Relaxed structures from a DFT study of Sn on Se's site in Bi2Se3 (R-3m)

They can include metastable forms and reference structures, such as a clean host or a free molecule. Learned potentials proposed many of the starting structures, and made any amorphous part.

A periodic cell (Bi20Se29Sn, charge -2), relaxed in r2SCAN+rVV10 with forces of up to 0.12 eV/Å left:
50
Lattice="-10.3616 3.5894 0 -4.1447 -4.7858 -9.76 -6.217 -5.9823 9.76" pbc="T T T"
Bi -12.459 -2.385 -7.871
Bi -8.266 -2.429 -7.8
Se -14.492 -3.58 -6.274
Se -6.179 -3.575 -6.258
Se -12.396 -0.012 -6.273
Se -10.206 -3.655 -6.233
Se -12.419 -4.826 -3.485
Se -8.251 -4.83 -3.472
Se -16.468 -4.71 -3.52
Se -10.373 -1.347 -3.526
Se -14.477 -1.173 -3.481
Se -6.222 -1.204 -3.498
Bi -14.54 -5.979 -1.965
Bi -8.303 -2.405 -1.951
Bi -18.705 -6.014 -1.9
Bi -10.352 -6.007 -1.924
Bi -6.177 -5.998 -1.924
Bi -12.414 -2.408 -1.948
Bi -4.148 -2.373 -1.918
Bi -10.375 1.245 -1.906
Se -16.571 -7.198 -0.003
Se -12.388 -7.165 0.013
Se -8.263 -7.178 -0.004
Se -14.505 -3.606 0.009
Se -10.358 -3.59 -0.002
Se -6.211 -3.572 -0.014
Se -12.454 -0.001 0.001
Se -8.328 -0.013 -0.018
Se -4.146 0.019 -0.001
Bi -10.341 -8.427 1.903
Bi -16.565 -4.808 1.913
Bi -12.414 -4.774 1.948
Bi -8.301 -4.775 1.944
Bi -14.541 -1.183 1.919
Bi -10.362 -1.175 1.92
Bi -2.008 -1.171 1.895
Bi -6.176 -1.203 1.961
Se -14.493 -5.974 3.495
Se -6.239 -6.008 3.478
Se -10.343 -5.831 3.522
Se -4.247 -2.47 3.517
Se -8.297 -2.354 3.481
Se -12.467 -2.349 3.469
Se -10.511 -3.524 6.228
Se -8.319 -7.168 6.266
Se -14.538 -3.606 6.254
Se -6.223 -3.601 6.271
Bi -12.447 -4.753 7.797
Bi -8.256 -4.796 7.867
Sn -16.575 -2.393 9.758

A periodic cell (Bi20Se29Sn, atomic moments summing to 1.2 μB), relaxed in r2SCAN+rVV10:
50
Lattice="-10.3616 3.5894 0 -4.1447 -4.7858 -9.76 -6.217 -5.9823 9.76" pbc="T T T"
Bi -8.275 -2.388 -7.858
Bi -12.437 -2.386 -7.709
Se -10.274 -3.626 -6.268
Se -14.509 -3.615 -6.208
Se -6.231 -3.551 -6.214
Se -12.383 0.017 -6.196
Se -16.485 -4.77 -3.503
Se -8.289 -4.804 -3.463
Se -10.385 -1.327 -3.511
Se -14.514 -1.211 -3.46
Se -6.226 -1.209 -3.473
Se -12.449 -4.807 -3.435
Bi -10.375 1.218 -2.055
Bi -18.661 -5.994 -2.045
Bi -14.509 -5.994 -1.882
Bi -10.358 -5.99 -1.906
Bi -6.222 -5.993 -1.914
Bi -12.439 -2.39 -1.907
Bi -8.297 -2.389 -1.925
Bi -4.149 -2.39 -1.919
Se -16.619 -7.197 0.02
Se -12.392 -7.228 0.004
Se -8.298 -7.229 -0.006
Se -14.519 -3.596 0.02
Se -10.358 -3.59 -0.002
Se -6.197 -3.584 -0.024
Se -12.417 0.048 0.002
Se -8.324 0.048 -0.008
Se -4.097 0.017 -0.023
Sn -10.358 3.588 -0.002
Bi -16.567 -4.79 1.915
Bi -12.419 -4.791 1.92
Bi -8.277 -4.79 1.903
Bi -14.494 -1.187 1.909
Bi -10.357 -1.19 1.902
Bi -6.207 -1.186 1.878
Bi -2.055 -1.186 2.042
Bi -10.341 -8.399 2.051
Se -8.267 -2.374 3.431
Se -14.489 -5.972 3.469
Se -6.201 -5.969 3.456
Se -10.331 -5.853 3.507
Se -12.426 -2.376 3.459
Se -4.232 -2.411 3.499
Se -8.332 -7.197 6.192
Se -14.485 -3.629 6.21
Se -6.207 -3.565 6.204
Se -10.441 -3.554 6.264
Bi -8.279 -4.794 7.706
Bi -12.441 -4.792 7.854

A periodic cell (Bi20Se29Sn, charge +2), relaxed in r2SCAN+rVV10:
50
Lattice="-10.3616 3.5894 0 -4.1447 -4.7858 -9.76 -6.217 -5.9823 9.76" pbc="T T T"
Bi -12.468 -2.427 -7.884
Bi -8.34 -2.413 -7.942
Se -10.482 -3.602 -6.418
Se -14.521 -3.61 -6.302
Se -6.687 -3.796 -6.175
Se -12.04 -0.251 -6.177
Se -16.586 -4.887 -3.544
Se -8.335 -4.85 -3.527
Se -12.449 -4.794 -3.544
Se -14.562 -1.263 -3.512
Se -10.316 -1.179 -3.478
Se -6.183 -1.228 -3.515
Bi -18.687 -6.044 -2.096
Bi -14.507 -5.996 -1.979
Bi -10.381 -5.976 -2.021
Bi -6.237 -6.012 -2.014
Bi -10.339 1.131 -2.029
Bi -12.437 -2.436 -1.926
Bi -8.253 -2.436 -1.94
Bi -4.146 -2.414 -1.906
Se -16.628 -7.193 -0.09
Se -14.5 -3.605 -0.082
Se -10.342 -3.604 -0.095
Se -6.208 -3.648 -0.079
Se -8.262 -0.05 -0.073
Se -4.119 -0.022 -0.094
Se -12.367 -7.311 -0.016
Se -8.383 -7.283 -0.001
Se -12.411 -0.026 -0.046
Sn -10.345 -8.945 0.76
Bi -12.411 -4.792 1.85
Bi -6.231 -1.245 1.805
Bi -16.532 -4.831 1.887
Bi -8.265 -4.807 1.886
Bi -14.492 -1.268 1.852
Bi -10.354 -1.221 1.881
Bi -2.115 -1.235 1.919
Se -14.44 -6.009 3.396
Se -6.208 -6.006 3.433
Se -12.434 -2.424 3.41
Se -8.246 -2.398 3.404
Se -4.092 -2.429 3.392
Se -10.346 -5.611 3.549
Bi -10.395 -8.41 3.676
Se -6.216 -3.593 6.139
Se -8.292 -7.265 6.208
Se -14.492 -3.661 6.158
Se -10.306 -3.599 6.255
Bi -8.262 -4.803 7.687
Bi -12.426 -4.793 7.788

A periodic cell (Bi20Se29Sn, charge -1, atomic moments summing to 0.6 μB), relaxed in r2SCAN+rVV10:
50
Lattice="-10.3616 3.5894 0 -4.1447 -4.7858 -9.76 -6.217 -5.9823 9.76" pbc="T T T"
Bi -12.481 -2.402 -7.817
Bi -8.29 -2.417 -7.815
Se -10.225 -3.659 -6.236
Se -14.522 -3.609 -6.229
Se -6.211 -3.571 -6.221
Se -12.418 -0.005 -6.25
Se -16.528 -4.752 -3.497
Se -12.444 -4.819 -3.469
Se -8.261 -4.817 -3.465
Se -10.382 -1.339 -3.528
Se -14.504 -1.196 -3.47
Se -6.214 -1.201 -3.497
Bi -18.669 -6 -2.009
Bi -8.299 -2.396 -1.951
Bi -10.339 1.234 -1.965
Bi -14.529 -6.005 -1.928
Bi -10.357 -5.99 -1.913
Bi -6.205 -5.977 -1.892
Bi -12.425 -2.398 -1.934
Bi -4.136 -2.374 -1.927
Se -16.603 -7.202 0.012
Se -12.404 -7.176 0.001
Se -8.293 -7.205 -0.002
Se -14.512 -3.602 0.021
Se -10.358 -3.59 -0.002
Se -6.204 -3.579 -0.025
Se -12.422 0.025 -0.002
Se -8.312 -0.003 -0.004
Se -4.113 0.022 -0.016
Bi -16.58 -4.807 1.924
Bi -12.417 -4.784 1.948
Bi -8.29 -4.782 1.93
Bi -14.511 -1.203 1.888
Bi -10.358 -1.19 1.909
Bi -6.186 -1.176 1.923
Bi -10.376 -8.415 1.961
Bi -2.046 -1.18 2.005
Se -14.502 -5.979 3.493
Se -6.211 -5.984 3.466
Se -10.333 -5.842 3.524
Se -12.455 -2.363 3.461
Se -8.271 -2.361 3.465
Se -4.188 -2.427 3.493
Se -8.298 -7.175 6.247
Se -14.505 -3.608 6.217
Se -6.194 -3.572 6.226
Se -10.49 -3.522 6.231
Bi -12.426 -4.763 7.811
Bi -8.236 -4.778 7.814
Sn -16.575 -2.394 9.758

A periodic cell (Bi20Se29Sn, charge +1, atomic moments summing to 0.6 μB), relaxed in r2SCAN+rVV10:
50
Lattice="-10.3616 3.5894 0 -4.1447 -4.7858 -9.76 -6.217 -5.9823 9.76" pbc="T T T"
Bi -8.297 -2.387 -7.863
Bi -12.454 -2.399 -7.645
Se -10.278 -3.642 -6.253
Se -14.533 -3.647 -6.158
Se -6.276 -3.543 -6.166
Se -12.4 0.02 -6.16
Se -16.496 -4.795 -3.506
Se -10.397 -1.325 -3.518
Se -6.222 -1.209 -3.462
Se -12.473 -4.791 -3.399
Se -8.298 -4.799 -3.449
Se -14.546 -1.239 -3.44
Bi -18.636 -6.007 -2.142
Bi -10.341 1.207 -2.124
Bi -10.36 -5.992 -1.895
Bi -6.252 -5.994 -1.889
Bi -12.445 -2.382 -1.885
Bi -8.297 -2.383 -1.916
Bi -4.136 -2.396 -1.925
Bi -14.507 -6.022 -1.846
Se -8.342 -7.292 -0.003
Sn -20.711 -7.179 0.001
Se -16.663 -7.198 0.032
Se -12.4 -7.243 0.004
Se -14.528 -3.597 0.038
Se -10.359 -3.593 0
Se -6.192 -3.588 -0.036
Se -4.065 0.016 -0.032
Se -12.376 0.11 0.004
Se -8.313 0.058 -0.002
Bi -6.213 -1.168 1.845
Bi -16.577 -4.793 1.926
Bi -12.426 -4.803 1.918
Bi -8.272 -4.812 1.884
Bi -14.47 -1.193 1.885
Bi -10.353 -1.204 1.898
Bi -10.379 -8.391 2.127
Bi -2.079 -1.19 2.131
Se -6.172 -5.942 3.442
Se -12.421 -2.386 3.449
Se -8.245 -2.399 3.4
Se -14.496 -5.976 3.469
Se -10.324 -5.852 3.522
Se -4.212 -2.389 3.501
Se -8.312 -7.206 6.163
Se -14.443 -3.645 6.162
Se -6.189 -3.542 6.16
Se -10.432 -3.546 6.261
Bi -8.262 -4.789 7.655
Bi -12.421 -4.804 7.871

A periodic cell (Bi20Se29Sn, charge +4), relaxed in r2SCAN+rVV10 with forces of up to 0.10 eV/Å left:
50
Lattice="-10.3616 3.5894 0 -4.1447 -4.7858 -9.76 -6.217 -5.9823 9.76" pbc="T T T"
Bi -8.399 -2.287 -8.016
Bi -12.48 -2.671 -7.936
Se -6.019 -3.502 -6.903
Se -10.442 -3.558 -6.363
Se -14.501 -3.738 -6.277
Bi -4.197 -2.241 -5.229
Se -8.26 -4.813 -3.662
Se -16.617 -4.854 -3.562
Se -12.486 -4.78 -3.587
Se -10.364 -1.176 -3.562
Se -14.549 -1.199 -3.458
Se -6.161 -1.226 -3.362
Bi -18.67 -6.032 -2.168
Bi -10.368 -5.987 -2.116
Bi -14.481 -5.971 -1.954
Bi -6.299 -6.028 -2.007
Bi -8.326 -2.561 -1.962
Bi -12.412 -2.448 -1.998
Bi -10.242 1.065 -2.01
Bi -4.137 -2.454 -1.629
Se -16.653 -7.197 -0.067
Se -12.355 -7.202 -0.097
Se -8.413 -7.212 -0.101
Se -10.352 -3.657 -0.135
Se -8.213 -0.095 -0.091
Se -6.272 -3.655 -0.01
Se -14.534 -3.553 -0.041
Se -12.379 -0.097 0.008
Se -4.077 -0.004 -0.023
Sn -10.357 -9.16 0.773
Bi -16.545 -4.706 1.768
Bi -8.287 -4.852 1.906
Bi -12.462 -4.835 1.895
Bi -10.325 -1.354 1.94
Bi -2.054 -1.446 1.876
Bi -14.492 -1.29 1.937
Bi -6.173 -1.266 1.895
Se -18.911 -5.96 2.873
Se -14.548 -5.973 3.4
Se -6.238 -6.026 3.464
Se -12.427 -2.462 3.459
Se -8.212 -2.447 3.451
Se -4.058 -2.388 3.475
Se -10.386 -5.633 3.586
Se -6.212 -3.635 6.09
Se -14.448 -3.701 6.167
Se -10.305 -3.542 6.262
Se -8.298 -7.285 6.369
Bi -8.296 -4.737 7.695
Bi -12.385 -4.739 7.868

A periodic cell (Bi20Se29Sn, charge +3, atomic moments summing to 0.6 μB), relaxed in r2SCAN+rVV10 with forces of up to 0.11 eV/Å left:
50
Lattice="-10.3616 3.5894 0 -4.1447 -4.7858 -9.76 -6.217 -5.9823 9.76" pbc="T T T"
Bi -12.563 -2.638 -8.01
Bi -8.41 -2.307 -8.006
Se -6.05 -3.55 -6.836
Se -12.634 -0.029 -6.835
Se -10.424 -3.562 -6.402
Se -14.514 -3.726 -6.285
Bi -4.169 -2.259 -5.232
Se -8.276 -4.825 -3.66
Se -16.641 -4.868 -3.576
Se -12.477 -4.782 -3.598
Se -14.516 -1.163 -3.472
Se -10.353 -1.154 -3.533
Se -6.149 -1.229 -3.378
Bi -18.685 -6.027 -2.146
Bi -10.378 -6.001 -2.102
Bi -14.481 -5.968 -1.96
Bi -6.307 -6.045 -2.011
Bi -8.33 -2.56 -1.976
Bi -12.398 -2.436 -2.022
Bi -10.248 1.112 -1.915
Bi -4.135 -2.459 -1.634
Se -16.66 -7.206 -0.067
Se -12.413 -7.162 -0.13
Se -8.341 -7.174 -0.142
Se -10.344 -3.651 -0.136
Se -14.534 -3.571 -0.052
Se -8.217 -0.112 -0.095
Se -6.261 -3.671 -0.025
Se -12.388 -0.124 0.004
Se -4.095 0.005 -0.02
Sn -10.347 -9.14 0.875
Bi -16.543 -4.704 1.755
Bi -1.978 -1.413 1.826
Bi -12.476 -4.845 1.874
Bi -8.279 -4.848 1.883
Bi -10.32 -1.357 1.942
Bi -14.493 -1.271 1.944
Bi -6.16 -1.245 1.907
Se -14.551 -5.968 3.402
Se -8.218 -2.448 3.449
Se -4.059 -2.397 3.434
Se -6.244 -6.028 3.46
Se -10.381 -5.655 3.544
Se -12.427 -2.468 3.456
Se -6.237 -3.644 6.112
Se -14.481 -3.696 6.196
Se -10.303 -3.568 6.271
Se -8.288 -7.27 6.388
Bi -8.296 -4.737 7.745
Bi -12.387 -4.741 7.862

A periodic cell (Bi20Se29Sn, charge -2), relaxed in r2SCAN+rVV10:
50
Lattice="-10.3616 3.5894 0 -4.1447 -4.7858 -9.76 -6.217 -5.9823 9.76" pbc="T T T"
Bi -12.42 -2.393 -7.797
Bi -8.293 -2.427 -7.827
Se -10.392 -3.588 -6.26
Se -6.286 -3.594 -6.258
Se -14.521 -3.586 -6.249
Se -12.365 0.016 -6.243
Sn -14.511 -1.217 -4.059
Se -12.439 -4.851 -3.478
Se -16.59 -4.84 -3.466
Se -8.337 -4.783 -3.493
Se -10.315 -1.202 -3.497
Se -6.253 -1.187 -3.496
Bi -6.14 -5.93 -2.103
Bi -4.154 -2.476 -2.112
Bi -12.519 -2.344 -2.108
Bi -18.656 -5.974 -1.868
Bi -14.504 -5.968 -1.891
Bi -10.344 -5.959 -1.877
Bi -8.294 -2.407 -1.897
Bi -10.388 1.183 -1.911
Se -16.624 -7.176 0.009
Se -14.459 -3.581 0.02
Se -6.201 -3.58 0.03
Se -12.409 0.008 0.017
Se -8.284 0.011 0.01
Se -0.027 -0.013 0.028
Se -12.435 -7.188 0.052
Se -8.365 -7.24 0.083
Se -10.273 -3.621 0.06
Se -4.147 0.061 0.059
Bi -12.434 -4.773 1.918
Bi -8.295 -4.768 1.895
Bi -16.527 -4.739 1.926
Bi -14.509 -1.205 1.913
Bi -10.373 -1.21 1.909
Bi -6.213 -1.229 1.912
Bi -2.1 -1.201 1.915
Bi -10.316 -8.338 1.958
Se -10.344 -5.967 3.515
Se -6.153 -5.972 3.5
Se -14.476 -5.923 3.482
Se -12.414 -2.375 3.487
Se -8.28 -2.394 3.485
Se -4.158 -2.397 3.498
Se -8.265 -7.154 6.27
Se -14.505 -3.59 6.32
Se -10.361 -3.58 6.312
Se -6.235 -3.588 6.322
Bi -12.436 -4.795 7.858
Bi -8.291 -4.781 7.88

A periodic cell (Bi20Se29Sn), relaxed in r2SCAN+rVV10 with forces of up to 0.10 eV/Å left:
50
Lattice="-10.3616 3.5894 0 -4.1447 -4.7858 -9.76 -6.217 -5.9823 9.76" pbc="T T T"
Bi -8.358 -2.397 -7.884
Bi -12.483 -2.444 -7.768
Se -14.546 -3.617 -6.271
Se -10.37 -3.593 -6.272
Se -6.256 -3.55 -6.284
Se -12.744 -0.172 -5.978
Sn -14.456 -1.202 -4.068
Se -16.621 -4.846 -3.482
Se -12.445 -4.843 -3.505
Se -8.331 -4.782 -3.5
Se -10.269 -1.219 -3.518
Se -6.237 -1.168 -3.514
Bi -4.102 -2.406 -2.164
Bi -12.41 -2.326 -2.203
Bi -6.32 -6.003 -2.052
Bi -18.682 -6.014 -1.923
Bi -14.535 -5.997 -1.892
Bi -10.407 -5.973 -1.91
Bi -8.242 -2.394 -1.878
Bi -10.364 1.209 -1.907
Se -8.17 -7.143 -0.101
Se -16.612 -7.163 0.029
Se -12.412 -7.147 0.037
Se -10.276 -3.623 0.031
Se -6.167 -3.614 -0.02
Se -12.408 0.012 0.008
Se -8.271 0.019 -0.003
Se -4.144 0.067 0.042
Se -10.355 3.58 0.005
Se -14.583 -3.634 0.112
Bi -2.108 -1.232 1.849
Bi -12.378 -4.786 1.948
Bi -16.454 -4.681 1.918
Bi -8.249 -4.747 1.863
Bi -14.467 -1.167 1.939
Bi -10.374 -1.248 1.888
Bi -6.203 -1.22 1.902
Bi -10.414 -8.397 2.025
Se -10.323 -5.982 3.496
Se -14.479 -5.925 3.464
Se -6.13 -5.933 3.486
Se -12.387 -2.368 3.495
Se -8.258 -2.396 3.461
Se -4.128 -2.356 3.492
Se -8.224 -7.107 6.245
Se -14.504 -3.614 6.282
Se -10.353 -3.574 6.293
Se -6.229 -3.597 6.292
Bi -12.431 -4.784 7.845
Bi -8.29 -4.764 7.858

A periodic cell (Bi20Se29Sn, atomic moments summing to 1.4 μB), relaxed in r2SCAN+rVV10:
50
Lattice="-10.3616 3.5894 0 -4.1447 -4.7858 -9.76 -6.217 -5.9823 9.76" pbc="T T T"
Se -14.504 -1.21 -9.742
Bi -12.437 -2.428 -7.802
Bi -8.312 -2.425 -7.821
Se -14.518 -3.592 -6.256
Se -10.373 -3.602 -6.259
Se -6.16 -3.618 -6.219
Se -12.487 -0.039 -6.167
Sn -14.445 -1.117 -4.179
Se -12.413 -4.859 -3.472
Se -16.588 -4.829 -3.454
Se -8.293 -4.81 -3.467
Se -10.355 -1.235 -3.484
Se -6.279 -1.158 -3.516
Bi -12.459 -2.419 -2.093
Bi -4.173 -2.393 -2.149
Bi -6.184 -5.984 -2.007
Bi -18.67 -5.998 -1.895
Bi -14.516 -6.001 -1.886
Bi -10.338 -6.001 -1.874
Bi -8.279 -2.412 -1.887
Bi -10.401 1.192 -1.906
Se -8.253 -7.187 0.013
Se -10.363 -3.59 -0.002
Se -6.213 -3.588 -0.01
Se -12.437 -0.001 -0.002
Se -8.298 0.015 0.002
Se -16.556 -7.184 0.071
Se -12.423 -7.169 0.059
Se -14.545 -3.604 0.06
Se -4.139 0.074 0.062
Bi -8.274 -4.75 1.898
Bi -14.493 -1.176 1.927
Bi -10.39 -1.216 1.896
Bi -6.212 -1.217 1.914
Bi -2.093 -1.227 1.888
Bi -10.336 -8.35 1.955
Bi -12.428 -4.782 1.965
Bi -16.504 -4.728 1.958
Se -10.341 -5.964 3.498
Se -14.492 -5.933 3.504
Se -6.191 -5.931 3.492
Se -12.426 -2.354 3.5
Se -8.286 -2.382 3.474
Se -4.146 -2.371 3.495
Se -8.269 -7.121 6.255
Se -14.516 -3.598 6.307
Se -10.364 -3.584 6.3
Se -6.212 -3.607 6.315
Bi -12.447 -4.783 7.855
Bi -8.304 -4.777 7.876

A periodic cell (Bi20Se29Sn, charge +4), relaxed in r2SCAN+rVV10:
50
Lattice="-10.3616 3.5894 0 -4.1447 -4.7858 -9.76 -6.217 -5.9823 9.76" pbc="T T T"
Bi -12.428 -2.436 -7.927
Bi -8.439 -2.29 -7.845
Se -10.38 -3.561 -6.282
Se -6.108 -3.606 -6.188
Se -14.52 -3.506 -6.221
Se -12.524 -0.076 -6.202
Sn -14.473 -1.225 -4.739
Se -16.594 -4.786 -3.453
Se -6.182 -1.182 -3.475
Se -8.281 -4.817 -3.438
Se -12.421 -4.748 -3.439
Se -10.381 -1.245 -3.414
Bi -10.395 -6.051 -1.967
Bi -18.715 -6.015 -2.006
Bi -14.516 -5.968 -1.935
Bi -8.195 -2.386 -1.916
Bi -10.377 1.218 -1.904
Bi -6.348 -6.045 -1.819
Bi -12.265 -2.44 -1.803
Bi -4.139 -2.237 -1.803
Se -8.191 -7.141 -0.062
Se -4.153 -0.085 -0.071
Se -10.351 -10.734 -0.006
Se -12.418 -7.185 0.034
Se -6.237 -3.598 0.042
Se -10.434 -3.524 0.004
Se -8.306 -0.011 0.028
Se -16.541 -7.188 0.097
Se -14.554 -3.636 0.129
Se -12.425 0.013 0.077
Bi -10.399 -8.352 1.924
Bi -16.442 -4.687 1.915
Bi -10.362 -1.316 1.908
Bi -2.102 -1.233 1.87
Bi -12.417 -4.821 2.038
Bi -14.46 -1.16 2.005
Bi -6.247 -1.22 1.981
Bi -8.202 -4.8 2.054
Se -14.538 -6.004 3.541
Se -10.334 -5.997 3.533
Se -12.408 -2.396 3.535
Se -8.301 -2.396 3.533
Se -4.113 -2.347 3.514
Se -6.187 -5.964 3.567
Se -14.549 -3.617 6.232
Se -6.216 -3.599 6.215
Se -8.325 -7.178 6.307
Se -10.382 -3.569 6.266
Bi -8.302 -4.752 7.797
Bi -12.476 -4.742 7.767

A periodic cell (Bi20Se29Sn, charge -1, atomic moments summing to 0.7 μB), relaxed in r2SCAN+rVV10:
50
Lattice="-10.3616 3.5894 0 -4.1447 -4.7858 -9.76 -6.217 -5.9823 9.76" pbc="T T T"
Bi -12.433 -2.408 -7.8
Bi -8.296 -2.428 -7.822
Se -14.521 -3.583 -6.254
Se -10.379 -3.596 -6.269
Se -6.218 -3.602 -6.25
Se -12.466 -0.035 -6.197
Sn -14.475 -1.212 -4.034
Se -16.606 -4.852 -3.488
Se -12.423 -4.861 -3.487
Se -8.356 -4.785 -3.516
Se -10.294 -1.206 -3.517
Se -6.254 -1.173 -3.519
Bi -6.203 -5.941 -2.171
Bi -12.436 -2.353 -2.16
Bi -4.139 -2.421 -2.145
Bi -18.659 -5.985 -1.877
Bi -14.512 -5.966 -1.887
Bi -10.354 -5.985 -1.877
Bi -8.269 -2.4 -1.893
Bi -10.379 1.201 -1.911
Se -16.588 -7.184 0.032
Se -12.436 -7.172 0.042
Se -8.304 -7.219 0.046
Se -14.529 -3.6 0.038
Se -10.3 -3.607 0.029
Se -6.201 -3.598 -0.01
Se -12.42 0.001 -0.004
Se -8.292 0.002 -0.008
Se -10.372 3.571 0.013
Se -4.143 0.062 0.055
Bi -12.44 -4.771 1.914
Bi -8.284 -4.763 1.879
Bi -16.529 -4.728 1.929
Bi -14.506 -1.2 1.9
Bi -10.381 -1.221 1.899
Bi -6.21 -1.233 1.898
Bi -2.097 -1.21 1.895
Bi -10.329 -8.345 1.952
Se -10.348 -5.968 3.491
Se -6.169 -5.954 3.488
Se -14.487 -5.931 3.477
Se -12.423 -2.367 3.481
Se -8.281 -2.392 3.469
Se -4.151 -2.387 3.484
Se -8.251 -7.127 6.247
Se -14.501 -3.594 6.307
Se -10.361 -3.575 6.302
Se -6.221 -3.6 6.314
Bi -12.432 -4.788 7.85
Bi -8.298 -4.774 7.866

A periodic cell (Bi20Se29Sn, charge +1, atomic moments summing to 0.7 μB), relaxed in r2SCAN+rVV10:
50
Lattice="-10.3616 3.5894 0 -4.1447 -4.7858 -9.76 -6.217 -5.9823 9.76" pbc="T T T"
Bi -8.357 -2.415 -7.886
Bi -12.462 -2.448 -7.81
Se -14.535 -3.601 -6.286
Se -10.364 -3.597 -6.279
Se -6.181 -3.595 -6.241
Se -12.621 -0.114 -6.057
Sn -14.397 -1.124 -4.244
Se -12.427 -4.852 -3.513
Se -16.593 -4.822 -3.463
Se -8.277 -4.812 -3.466
Se -10.323 -1.238 -3.515
Se -6.268 -1.15 -3.54
Bi -12.41 -2.4 -2.163
Bi -4.151 -2.381 -2.2
Bi -18.692 -6.036 -1.968
Bi -6.34 -6.053 -1.874
Bi -14.532 -6.013 -1.903
Bi -10.394 -5.99 -1.923
Bi -8.252 -2.404 -1.894
Bi -10.39 1.206 -1.918
Se -8.172 -7.141 -0.094
Se -12.394 -7.157 0.043
Se -10.359 -3.593 -0.03
Se -6.192 -3.593 -0.032
Se -12.43 0.003 -0.019
Se -8.282 0.025 -0.015
Se -4.145 0.066 0.025
Se -16.565 -7.169 0.059
Se -14.574 -3.636 0.113
Bi -2.102 -1.244 1.835
Bi -16.429 -4.701 1.949
Bi -8.25 -4.724 1.892
Bi -14.461 -1.153 1.938
Bi -10.388 -1.227 1.865
Bi -6.208 -1.207 1.902
Bi -10.411 -8.394 2.005
Bi -12.381 -4.786 1.968
Se -10.315 -5.984 3.49
Se -14.475 -5.941 3.482
Se -6.168 -5.91 3.477
Se -8.275 -2.375 3.46
Se -12.398 -2.347 3.495
Se -4.124 -2.348 3.485
Se -8.248 -7.109 6.229
Se -14.519 -3.62 6.257
Se -10.358 -3.576 6.276
Se -6.223 -3.607 6.276
Bi -12.439 -4.781 7.828
Bi -8.304 -4.776 7.848
Se -16.557 -2.4 9.748

A periodic cell (Bi20Se29Sn, charge +1, atomic moments summing to 2 μB), relaxed in r2SCAN+rVV10:
50
Lattice="-10.3616 3.5894 0 -4.1447 -4.7858 -9.76 -6.217 -5.9823 9.76" pbc="T T T"
Se -4.145 -4.785 -9.754
Bi -12.428 -2.409 -7.832
Bi -8.341 -2.388 -7.846
Se -10.368 -3.591 -6.282
Se -6.172 -3.606 -6.242
Se -14.515 -3.511 -6.202
Se -12.477 -0.027 -6.198
Sn -14.499 -1.2 -4.356
Se -16.593 -4.823 -3.477
Se -12.415 -4.815 -3.475
Se -8.304 -4.802 -3.477
Se -10.34 -1.224 -3.478
Se -6.224 -1.188 -3.491
Bi -6.203 -5.987 -2.023
Bi -12.431 -2.374 -2.047
Bi -4.138 -2.378 -2.018
Bi -18.676 -5.989 -1.921
Bi -14.506 -5.982 -1.92
Bi -10.347 -5.993 -1.907
Bi -8.257 -2.4 -1.895
Bi -10.375 1.199 -1.913
Se -16.561 -7.198 0.05
Se -12.429 -7.186 0.027
Se -8.255 -7.182 -0.001
Se -14.541 -3.611 0.045
Se -6.203 -3.597 -0.008
Se -10.378 -3.536 0.024
Se -12.432 -0.003 0.003
Se -8.299 0.009 0.007
Se -4.142 -0.032 -0.033
Bi -10.332 -8.346 1.921
Bi -8.276 -4.774 1.921
Bi -16.503 -4.722 1.917
Bi -10.373 -1.251 1.914
Bi -14.49 -1.184 1.934
Bi -6.22 -1.225 1.916
Bi -2.091 -1.215 1.889
Bi -12.43 -4.798 1.951
Se -14.505 -5.983 3.49
Se -10.345 -5.971 3.493
Se -6.197 -5.955 3.493
Se -12.422 -2.391 3.495
Se -8.287 -2.39 3.483
Se -4.142 -2.375 3.486
Se -8.29 -7.154 6.274
Se -14.523 -3.595 6.277
Se -10.366 -3.582 6.277
Se -6.207 -3.581 6.288
Bi -12.448 -4.769 7.819
Bi -8.3 -4.764 7.842

A periodic cell (Bi20Se29Sn, charge +3, atomic moments summing to 0.7 μB), relaxed in r2SCAN+rVV10 with forces of up to 0.12 eV/Å left:
50
Lattice="-10.3616 3.5894 0 -4.1447 -4.7858 -9.76 -6.217 -5.9823 9.76" pbc="T T T"
Bi -12.435 -2.444 -7.905
Bi -8.426 -2.351 -7.898
Se -10.38 -3.563 -6.279
Se -6.113 -3.587 -6.213
Se -14.522 -3.528 -6.236
Se -12.52 -0.045 -6.194
Sn -14.492 -1.177 -4.7
Se -6.197 -1.204 -3.48
Se -16.581 -4.765 -3.442
Se -8.264 -4.812 -3.441
Se -12.428 -4.744 -3.44
Se -10.383 -1.244 -3.419
Bi -18.708 -6.006 -1.993
Bi -10.388 -6.028 -1.952
Bi -14.514 -5.977 -1.94
Bi -8.214 -2.391 -1.914
Bi -4.144 -2.407 -1.917
Bi -10.375 1.215 -1.912
Bi -6.324 -6.013 -1.803
Bi -12.28 -2.432 -1.784
Se -8.201 -7.132 -0.052
Se -10.343 -10.741 -0.006
Se -12.414 -7.178 0.029
Se -6.238 -3.591 0.048
Se -10.441 -3.55 -0.014
Se -4.149 -0.058 -0.038
Se -8.295 -0.001 0.026
Se -16.552 -7.173 0.091
Se -14.553 -3.625 0.124
Se -12.431 0.011 0.06
Bi -10.386 -8.335 1.902
Bi -16.453 -4.708 1.938
Bi -10.356 -1.268 1.941
Bi -2.11 -1.225 1.853
Bi -12.432 -4.821 2.028
Bi -8.214 -4.781 2.049
Bi -14.463 -1.156 2.002
Bi -6.227 -1.201 1.963
Se -14.531 -5.997 3.523
Se -10.339 -6 3.528
Se -12.406 -2.384 3.534
Se -8.287 -2.378 3.537
Se -4.11 -2.337 3.517
Se -6.194 -5.946 3.561
Se -6.229 -3.607 6.25
Se -8.325 -7.195 6.303
Se -14.531 -3.618 6.253
Se -10.38 -3.579 6.275
Bi -12.454 -4.781 7.798
Bi -8.325 -4.783 7.834
